Simulation summary

tetragonal GdTi4Fe5 (space group P4/m, No. 83) was studied in r2SCAN meta-GGA, where its V/N equals 15 Å3/atom.
Within r2SCAN meta-GGA, tetragonal LiLaO2 (space group P4/mmm, No. 123) is found to have a V/N of 13 Å3/atom.
Within r2SCAN meta-GGA, orthorhombic Co2PtCu2 (space group Pmma, No. 51) is found to have a V/N of 12 Å3/atom.
Al2TiS4 (space group Cmcm) was studied in r²SCAN+rVV10, where its D_calc equals 3.04 g/cm³, its energy relative to competing phases equals 45 meV atom⁻¹, its energy of cohesion equals 4.87 eV/atom and its density of states at the Fermi level equals 0.18 per eV per atom.
AlOF (space group Pmn21) was studied in GW (G0W0@r²SCAN), where its calculated energy band gap equals 8.5 eV.
Experiment gives CrF3 (rhombohedral, R-3c) a density of 3.8 g/cm³. Within r²SCAN+U, CrF3 (space group Imma) is found to have a D_calc of 3.62 g/cm³ and an energy relative to competing phases of 12 meV atom⁻¹.
Within r2SCAN meta-GGA, orthorhombic TmCrGe (space group Pnma, No. 62) is found to have an E_f of -0.6 eV/atom.
Within r²SCAN+U, the monoclinic Al2V3O6(110) surface (space group C2/m, No. 12) is found to have a γ_surf of 1.6 J m⁻².
Within r2SCAN meta-GGA, NaHf2O3(BO3) (space group P21/c) is found to have a calculated energy band gap of 4.1 eV.
Within r²SCAN+rVV10, Ga3CrTe6 (space group P2/c) is found to have a V/N of 30 Å3/atom.
Within HSE06+D3, NdTiTe3 (space group Cmcm) (remark: 4f moments left out; the magnetic order is undecided) is found to have a magnetization M of 0.0 Bohr magnetons per atom.
hexagonal ScMo2N3 (space group P63/mmc, No. 194) was studied in r2SCAN meta-GGA, where its V/N equals 10 Å3/atom.
Within DFT (PBEsol), monoclinic SrC2 (space group P2, No. 3) is found to have a magnetization M of 0.0 Bohr magnetons per atom.
Within r²SCAN+rVV10, triclinic LaYNi2Te5 (space group P1, No. 1) is found to have a D_calc of 6.85 g/cm³, an energy relative to competing phases of 57 meV atom⁻¹, an energy of cohesion of 4.46 eV/atom and a density of states at the Fermi level of 0.23 per eV per atom.
Within r2SCAN meta-GGA, the monoclinic Fe2GeO5(101) surface (space group P2/m, No. 10) is found to have a γ_surf of 1.2 J m⁻².
Experiment gives SiBr4 (P21/c) a volume of 33.91 Å³/atom (147 K, diffraction). Within r2SCAN meta-GGA, orthorhombic SiBr4 (space group Pbcn, No. 60) is found to have a V/N of 37 Å3/atom.